Compound; Space group; System; Functional; Remark; Result; lab value
MgLa2; Cmcm, No. 63; (001)-oriented surface, 5.7 Å thick film; r²SCAN; doubtful: the cells may differ in a second way, such as a distortion that only some of them made, so their differences needn't come from the stated change; distance between the film's outermost nuclei 3.908 Å; -
YPd4Au3; Pmma; Ag substituting for Au (site 2 of 3), 1 in 12; HSE06; doubtful: it includes the strain energy of another functional's geometry; substitution energy 0.33 eV; -
ScNiP; Pnma, No. 62; (100)-oriented surface, 12.5 Å thick film; OFR2; doubtful: it includes the strain energy of another functional's geometry; surface energy 2.21 J/m2; -
Mn3Rh; Pm-3m, No. 221; (111)-oriented surface, 4.1 Å thick film; HISS; -; calculated band gap 0.00 eV; -
PdAu4Ag5; P4/mmm, No. 123; neutral Pd antisite on the Au site (PdAu) (site 2 of 2), 40-atom host supercell; LDA; -; density of states within about 0.4 eV of the Fermi level 0.328 states/eV per atom; -
PdGeTe; P213; -; LDA; -; density of states within about 0.4 eV of the Fermi level 0.342 states/eV per atom; -
Lu2S2Te; Immm, No. 71; (010)-oriented surface, 5.2 Å thick film; HSE06; -; "mean distance to the nearest neighbour 2.651 Å; distance between the film's outermost nuclei 3.287 Å; shortest distance between two atoms 2.549 Å"; -
CaZnAs; C2/m, No. 12; (010)-oriented surface, 10.5 Å thick film; TM; -; electron affinity 3.04 eV; -
CsSrBi; P4/nmm; (100) surface, 11.4 Å film; PBEsol; -; ionization energy 2.89 eV; -
ScTe; P4/nmm; -; r²SCAN; -; volume 25.6 Å³/atom; ScTe (P63/mmc): volume = 24.71 Å³/atom (293 K, diffraction)
Rb2LiTiCl6; P-3m1, No. 164; -; HSE06; -; "calculated gap between filled and empty levels 2.565 eV; largest spin moment on one atom 0.865 μB"; -
Pd5Ag2Te; I4mm, No. 107; I on the Te site (ITe), on 1 of 4 sublattice sites; PET-OMAD-S (machine-learned potential); -; substitution energy 1.22 eV; -